{"compound": "MgGeO2", "space_group": "Cmc2_1", "system": "+1.5% uniaxial strain along [010]", "method": "rev-vdW-DF2", "effective mass of electrons [m0]": 0.42}
{"compound": "Ga6SbPS4", "space_group": "C2/m", "method": "PBE+D3(BJ)", "N(E) within ~0.4 eV of E_F [states/eV per atom]": 0.279}
{"compound": "ordered NiSi0.25Ge0.75", "space_group": "Pm", "method": "PET-OMat-S (machine-learned potential)", "V/N [Å³/atom]": 13.3}
{"compound": "tetragonal hafnium oxide", "system": "+2% uniaxial strain along [001]", "method": "PBEsol", "ΔE vs. the undeformed cell [meV per atom]": 3.800, "longitudinal stress in uniaxial tension (+) or compression (−) [GPa]": 5.814}
{"compound": "YGaSc2B2N6", "space_group": "C2", "system": "at 2 GPa", "method": "LDA", "calculated E_gap [eV]": 2.00}
{"compound": "Ti4CrC5", "space_group": "R-3m", "system": "-1% biaxial strain in the (0001) plane", "method": "PBE", "strain perpendicular to the (0001) plane [%]": 0.588}
{"compound": "A-type yttrium oxide", "space_group": "P-3m1", "method": "PBE", "effective mass of electrons [m0]": 0.80}
{"compound": "TaZrN2", "space_group": "P-6m2", "system": "on the lattice of HfZrN2", "method": "LAK", "N(E) within ~0.2 eV of E_F [states/eV per atom]": 0.442}
{"compound": "BiAlSe3", "space_group": "R-3c", "method": "PET-MAD-S 1.6 (machine-learned potential)", "V/N [Å³/atom]": 23.8}
{"compound": "AlGa5P6", "space_group": "Cm", "method": "AM05", "calculated minimum direct energy gap [eV]": 1.667}
{"compound": "CdSiN2", "space_group": "R3m", "system": "at 4 GPa", "method": "MACE-MPA-0 (machine-learned potential)", "remark": "without LO-TO splitting", "highest-frequency Γ mode without LO–TO splitting [cm-1]": 1004}
{"compound": "Cs2TiGe3O9", "space_group": "P63/m", "system": "+1.5% biaxial strain in the (0001) plane", "method": "PET-MAD-S 1.6 (machine-learned potential)", "ΔE vs. the undeformed cell [meV per atom]": 2.668, "average in-plane stress (tensile positive) [GPa]": 1.752}
{"compound": "Fe2CoCu", "space_group": "P2/m", "method": "PET-OMat-S (machine-learned potential)", "bulk elastic modulus [GPa]": 153}
{"compound": "ScBN2", "space_group": "P3m1", "system": "on the lattice of InBN2", "method": "PBEsol", "remark": "doubtful", "effective mass of electrons [m0]": 1.17}
{"compound": "B1 sodium hydride", "system": "-1% biaxial strain in the (001) plane", "method": "r2SCAN", "ΔE vs. the undeformed cell [meV per atom]": 0.902, "average in-plane stress (tensile positive) [GPa]": -0.603}
{"compound": "Zr2Si4CGe5", "space_group": "P3m1", "method": "PET-OMat-S (machine-learned potential)", "lowest optical phonon frequency at Γ (imaginary shown as negative) [cm-1]": 20.28}
{"compound": "Fe3Ni2", "space_group": "P4/mmm", "system": "+1% biaxial strain in the (001) plane", "method": "PBEsol", "N(E) within ~0.2 eV of E_F [states/eV per atom]": 0.698, "spin polarization near the Fermi level [%]": -21.17, "highest spin moment of any atom [μ_B]": 2.526, "average in-plane stress (tensile positive) [GPa]": 2.499, "measured": "unstrained Fe0.6Ni0.4 (alloy, Fm-3m): ordered moment 2.44 μB (polycrystal, for Fe, 298 K, disordered, neutron scattering)"}
{"compound": "ScPb2NbO6", "space_group": "Amm2", "system": "+2% biaxial strain in the (100) plane", "method": "PBEsol", "calculated E_gap [eV]": 2.72, "measured": "unstrained ScPb2NbO6 (alloy, Pm-3m): band gap 3.2 eV (optical absorption edge)"}
{"compound": "CuBeP", "space_group": "P4/nmm", "method": "PBE", "remark": "without LO-TO splitting", "highest-frequency Γ mode without LO–TO splitting [cm-1]": 530}
{"compound": "MgCd2ZnO4", "space_group": "P3m1", "system": "+2.4% biaxial strain in the (10-10) plane", "method": "PBE", "V/N [Å³/atom]": 15.0}
{"compound": "CuGaCl4", "space_group": "Cmmm", "system": "at 4 GPa", "method": "HSE06", "calculated E_gap [eV]": 1.72}
{"compound": "crednerite CuMnO2", "method": "PBE", "remark": "doubtful", "N(E) within ~0.2 eV of E_F [states/eV per atom]": 0.085, "spin polarization near the Fermi level [%]": 43.48}
{"compound": "GeBi3SbTe7", "space_group": "P3m1", "system": "+2.4% biaxial strain in the (0001) plane, other dimensions held", "method": "rev-vdW-DF2", "calculated E_gap [eV]": 0.30}
{"compound": "NbMoN2", "space_group": "P-6", "system": "on the lattice of HfMoN2", "method": "PBE", "calculated E_gap [eV]": 0.00}